First-principles data

## AsFCl₂ in Cm
LDA results
remark: doubtful: it relaxed to a cell whose proportions differ from the given one's by over 8%
V/N: 22.0 Å3/atom

## Co₂NiAl in P4/mmm
HSE06 results
V/N: 11.7 Å3/atom

## Zr₃W₂ in I4/mmm, +0.8% axial strain in the [001] direction
MACE-MPA-0 (machine-learned potential) results
V/N: 20.0 Å3/atom

## Ni2AgSn2 in P3m1
PET-OMat-S (machine-learned potential) results
V/N: 17.4 Å3/atom

## Co3Ti2Si in P-3m1
LDA results
remark: doubtful
V/N: 11.5 Å3/atom

## LaCuAl in P6̄m2
optB88-vdW results
V/N: 22.9 Å3/atom

## Ni₈As₂P in C2/m, biaxially strained by -1.6% in the (001) plane
PBEsol results
V/N: 11.1 Å3/atom

## Sc₅In₄Ge in P4/mmm, biaxially strained by +1.5% in the (110) plane
PBEsol results
V/N: 21.2 Å3/atom

## Fe3CoNi8 in Cmmm, +1.5% biaxial strain in the (001) plane
PBEsol results
V/N: 10.7 Å3/atom

## PdCu₂Te₆ in P3̄1m, biaxially strained by +1.5% in the (0001) plane
PBEsol results
V/N: 23.4 Å3/atom

## PdPbS₄ in P2/m
LDA results
V/N: 18.5 Å3/atom

## Sr₃Cu₂Fe₂O₅Se₂ in I4/mmm
PET-OMat-S (machine-learned potential) results
V/N: 15.6 Å3/atom

## ordered Ga₀.₂₅Al₀.₇₅N in P4̄3m
PBEsol results
V/N: 10.7 Å3/atom

## wurtzite InAs, +3% axial strain in the [0001] direction
LDA results
V/N: 28.3 Å3/atom
expt.: unstrained InAs (F-43m): volume = 27.79 Å³/atom (diffraction)

## Hg5S2SeTe2 in C2/m
MACE-MPA-0 (machine-learned potential) results
V/N: 26.0 Å3/atom

## Sc₄CSb₂ in I4/mmm
r2SCAN+SOC results
V/N: 20.9 Å3/atom